Calculated properties

When Sc5RuAg4 in P4/mmm is calculated with PET-OMat-S (machine-learned potential) (remark: without LO-TO splitting), the highest zone-center phonon is 287 cm-1. We ran PET-MAD-S 1.6 (machine-learned potential) on HgIr<sub>2</sub>Mo in P4/mmm, no. 123 and found that its lowest optical phonon at the zone centre (negative if imaginary) is 74.88 cm⁻¹. When W3MoCu2Al10 in P4/mmm is calculated with HSE06 (remark: doubtful: the average over energy may be far from the value at the Fermi level itself, and can even change the other way), the density of states within about 0.4 eV of the Fermi level is 0.075 states/eV per atom. When H<sub>4</sub>Pb in I-43m, no. 217 is calculated with GLLB-SC, the electron effective mass is 4.30 m_e. We ran SevenNet-0 (machine-learned potential) on GaLiY in C2/m, no. 12 (remark: doubtful: it relaxed to a cell whose proportions differ from the given one's by over 8%) and found that its lowest optical phonon at the zone centre (negative if imaginary) is 72.35 cm⁻¹. When F<sub>6</sub>IrNa<sub>2</sub> in P-31m, no. 162 is calculated with rev-vdW-DF2, the density of states within about 0.2 eV of the Fermi level is 0.845 states/eV per atom, the spin polarisation near the Fermi level is -97.32 % and the largest spin moment on one atom is 0.696 μB. We ran r²SCAN on CaCl<sub>6</sub>NaSb in P312, no. 149 and found that its formation energy is -1.8 eV/atom. We ran PBEsol on CuKSe in P4/nmm, no. 129 and found that its volume is 22 Å³/atom. As measured, CuKSe (P63/mmc) has a volume of 24.06 Å³/atom (diffraction).